DFT results

InCrO3 (No. 148)
functional: GGA-PBEsol
heat of formation: -1.76 eV/atom

InGa2PSb2 (0 1 0) (No. 8), 8.5 Å thick
functional: HSE06 hybrid DFT
nearest-neighbor distance averaged over all atoms: 2.485 angstrom
film thickness (nucleus to nucleus): 7.215 angstrom
shortest interatomic distance: 2.319 angstrom

geikielite (MgTiO3) (No. 148), In replacing Mg, 1 out of 8
functional: r2SCAN+D3(BJ)
substitution energy E_sub: 4.27 eV

cubic BAs (F-43m), Au substituting for B, 1 in 27
functional: GGA-PBEsol
calculated width of the largest electronic gap close to EF: 0.227 eV
calculated ε(lowest unoccupied) − ε(highest occupied): 0.000 eV
expt.: undoped BAs (zincblende, F-43m): band gap 1.83 eV (single crystal, UV-Vis transmission)